Y3Ag8 in C2/m
functional: r2SCAN
volume: 20.4 Å³/atom

beryllium cadmium oxide BeCd2O3 in #36
functional: PBEsol
volume: 12.0 Å³/atom

tantalum ruthenium nickel silicide Ta2RuNiSi2 in #160
functional: r2SCAN
volume: 16.0 Å³/atom

CaC2N2S2 in C2/c
functional: HSEsol
volume: 16.8 Å³/atom
experimental value: volume 17.37 Å³/atom (diffraction)

AuCu3-type YbSn3
functional: SevenNet-l3i5 (machine-learned potential)
volume: 26.5 Å³/atom
experimental value: volume 25.68 Å³/atom (diffraction)

PbSn2Se2Te in #156
functional: HSE06
volume: 29.8 Å³/atom

Cd2SeS in #65
functional: r2SCAN
volume: 28.5 Å³/atom

AgPd5Al9 in R3
functional: EAM (force field)
volume: 18.0 Å³/atom

In2Al4AsPSb4 in #8
functional: r2SCAN
volume: 28.6 Å³/atom

AgGaP2Se5S in #1
functional: r2SCAN+D3(BJ)
volume: 23.1 Å³/atom

Hf2Zr2SiC2 in Cmcm
functional: HSE06
volume: 15.7 Å³/atom

SrPdAgSi2 in I-4m2
functional: PBEsol
volume: 18.7 Å³/atom

Co-Pd-Pt-Ni compound CoPd2Pt2Ni4 in #44
functional: PBEsol
volume: 12.6 Å³/atom

Ca-Sc-Ti-Pt compound CaScTiPt2 in #119
functional: rev-vdW-DF2
volume: 21.2 Å³/atom

potassium copper antimonide K2CuSb in #63
functional: SOGGA
volume: 31.2 Å³/atom

Rh2As2TeSe in #4
functional: r2SCAN
volume: 18.9 Å³/atom

Zn3Se2Te in #22
functional: r2SCAN
volume: 24.4 Å³/atom

Rh-Au compound RhAu4 in #87
functional: PBEsol
volume: 16.3 Å³/atom

cadmium mercury oxide CdHgO2 in #166
functional: HSE06
volume: 16.8 Å³/atom
experimental value: CdHgO2 (C2/m): volume 15.04 Å³/atom (diffraction)

Dy-Ag-In compound DyAg2In in #225
functional: rMS-RPBEl
volume: 21.4 Å³/atom
experimental value: volume 20.62 Å³/atom (diffraction)

Cu4Zn2SnGeSe8 in C2
functional: MACE-MPA-0 (machine-learned potential)
volume: 23.3 Å³/atom

Sr5N2S2 in #12
functional: r2SCAN
volume: 25.2 Å³/atom

lead tin sulfide Pb2SnS3 in #44
functional: PBEsol
volume: 25.1 Å³/atom

cobalt nickel telluride Co2NiTe6 in #162
functional: r2SCAN+rVV10
volume: 22.6 Å³/atom

Hg2Zn3Cd5S4Se6 in #8
functional: PET-OMAD-S (machine-learned potential)
volume: 25.0 Å³/atom

Cd8Te3Se4S in P3m1
functional: PBEsol
volume: 29.9 Å³/atom

Sr2SI2 in C2/m
functional: PET-OMAD-S+D3(BJ) (machine-learned potential)
volume: 33.6 Å³/atom

Zr-Pd-Sn compound ZrPd2Sn in #225
functional: HSE06
volume: 17.8 Å³/atom

BiSb3S8 in #8
functional: HSE06+D3
volume: 24.2 Å³/atom

cesium thorium iodide Cs2ThI6 in #164
functional: r2SCAN+rVV10
volume: 46.7 Å³/atom

Pt4S5Te3 in #6
functional: r2SCAN+D3(BJ)
volume: 20.9 Å³/atom

Pd6Ge2As in #189
functional: r2SCAN+rVV10
volume: 15.0 Å³/atom